Simulation summary

crystal  symmetry  system  theory  volume [Å³ per atom]  experiment
TiZrHf$_{6}$N$_{2}$  I4/mmm  -  r2SCAN  17.9  -
NbTaTe  P4mm  -  r2SCAN+D3(BJ)  21.3  -
C$_{15}$H$_{10}$O$_{2}$  P$\bar{1}$  at 1 GPa  BEEF-vdW  9.7  C15H10O2 (P-1) at ambient pressure: volume 9.78 Å³/atom (296 K, diffraction)
Hg$_{2}$SO$_{4}$  P2/c  -2.4% uniaxial strain along [010]  r2SCAN+D3(BJ)  16.5  unstrained Hg2SO4 (P2/c): volume 16.61 Å³/atom (diffraction)